Relaxed structures from a DFT study of ZnSe (F-43m) with In on 6.25% of the Zn sites (1.4×10²¹ cm⁻³); periodic array of neutral dopants, at the undoped r2SCAN lattice

They can include metastable forms, forms that only their symmetry keeps from distorting, and reference structures, such as a clean host or a free molecule. Many lattices were held, and may come from another functional.

A doped cell (InZn15Se16, net moment 0.9 μB), relaxed in r2SCAN on the undoped crystal's lattice:
{"group": "I-43m", "cell": {"a": 11.333}, "sites": [["In", "2a", 0, 0, 0], ["Se", "8c", 0.1379, 0.1379, 0.1379], ["Se", "24g", 0.123, 0.123, 0.6259], ["Zn", "6b", 0, 0, 0.5], ["Zn", "24g", 0.0004, 0.2541, 0.7459]]}
